Calculated properties

According to GGA-PBEsol, strontium hexafluorozirconate (SrZrF6) (Fm-3m, cubic) has a Poisson's ratio (Hill average) of 0.335.
At the GGA-PBEsol level, HfTiSi (I4/mmm, tetragonal) shows a Poisson's ratio (Hill average) of 0.287.
According to GGA-PBEsol, Ba2Ga3Si (P-6m2, hexagonal) has a Poisson's ratio (Hill average) of 0.217, a longitudinal speed of sound in a polycrystal of 4.107 km/s, a transverse speed of sound in a polycrystal of 2.468 km/s and an elastic Debye temperature of 271.3 K.
At the GGA-PBEsol level, NaCaP (F-43m, cubic) shows a Poisson's ratio (Hill average) of 0.240, a longitudinal speed of sound in a polycrystal of 5.931 km/s, a transverse speed of sound in a polycrystal of 3.470 km/s and an elastic Debye temperature of 390.9 K.
According to GGA-PBEsol, LiZrRhGe (F-43m, cubic) has a Poisson's ratio (Hill average) of 0.293, a longitudinal speed of sound in a polycrystal of 5.623 km/s, a transverse speed of sound in a polycrystal of 3.041 km/s and an elastic Debye temperature of 411.9 K.
At the GGA-PBEsol level, Mn5NiSn2N2 (I4/mmm, tetragonal) (remark: doubtful) shows a Poisson's ratio (Hill average) of 0.231, a longitudinal speed of sound in a polycrystal of 5.488 km/s, a transverse speed of sound in a polycrystal of 3.245 km/s and an elastic Debye temperature of 474.7 K.
According to GGA-PBEsol, Ti3N (Cmmm, orthorhombic) has a Poisson's ratio (Hill average) of 0.304, a longitudinal speed of sound in a polycrystal of 6.965 km/s, a transverse speed of sound in a polycrystal of 3.695 km/s and an elastic Debye temperature of 517.7 K.
According to HSE06, Zr2Rh6B (Fm-3m, cubic) has a Poisson's ratio (Hill average) of 0.298, a longitudinal speed of sound in a polycrystal of 6.120 km/s, a transverse speed of sound in a polycrystal of 3.283 km/s and an elastic Debye temperature of 451.8 K.
According to LDA, K4AuCl3 (Pm-3m, cubic) has a Poisson's ratio (Hill average) of 0.298, a longitudinal speed of sound in a polycrystal of 3.298 km/s, a transverse speed of sound in a polycrystal of 1.768 km/s and an elastic Debye temperature of 190.8 K.
At the PET-OMAD-S (machine-learned potential) level, YCu (Pm-3m) shows a Poisson's ratio (Hill average) of 0.299, a longitudinal speed of sound in a polycrystal of 4.312 km/s, a transverse speed of sound in a polycrystal of 2.311 km/s and an elastic Debye temperature of 282.7 K. Experimentally, it has a Poisson's ratio of 0.3 (from measured elastic constants). Experimentally, YCu (Pnma) has a Debye temperature of 260 K (calorimetric, calorimetry 2-80 K).
According to HSE06, HfTa3CN3 (Pm-3m, cubic) has a Poisson's ratio (Hill average) of 0.287, a longitudinal speed of sound in a polycrystal of 6.184 km/s, a transverse speed of sound in a polycrystal of 3.379 km/s and an elastic Debye temperature of 506.4 K.
At the HISS level, TiOs2Sn (Fm-3m) shows a Poisson's ratio (Hill average) of 0.259, a longitudinal speed of sound in a polycrystal of 5.788 km/s, a transverse speed of sound in a polycrystal of 3.303 km/s and an elastic Debye temperature of 441.4 K.